AuGd2Sb4 in P-4m2; SevenNet-0 (machine-learned potential) (remark: without LO-TO splitting); highest-frequency Γ mode without LO–TO splitting: 152 cm-1
Hg4Ni in Im-3m, at 6 GPa; rev-vdW-DF2 (remark: without LO-TO splitting); highest-frequency Γ mode without LO–TO splitting: 249 cm-1
SrGeO3 in R32, at 15 GPa; rigid-ion Morse (force field) (remark: without LO-TO splitting); highest-frequency Γ mode without LO–TO splitting: 931 cm-1
Ba3SeTe2 in P-6m2; PBEsol (remark: without LO-TO splitting); highest-frequency Γ mode without LO–TO splitting: 141 cm-1
L12 AuCu3; EAM (force field) (remark: without LO-TO splitting); highest-frequency Γ mode without LO–TO splitting: 223 cm-1
BiCaKO6Zr in F-43m; SevenNet-l3i5 (machine-learned potential) (remark: without LO-TO splitting); highest-frequency Γ mode without LO–TO splitting: 790 cm-1
ordered Y3Sc0.5Ga0.5N4 in C2/m; PET-OMat-S+D3(BJ) (machine-learned potential) (remark: without LO-TO splitting); highest-frequency Γ mode without LO–TO splitting: 587 cm-1
CdK4P2 in R-3m, +1.6% uniaxial deformation along [11-20], cell otherwise fixed; PBEsol (remark: without LO-TO splitting); highest-frequency Γ mode without LO–TO splitting: 343 cm-1; vs experiment: unstrained CdK4P2 (R-3m): highest zone-centre phonon 355 cm⁻¹ (powder, far-infrared absorption)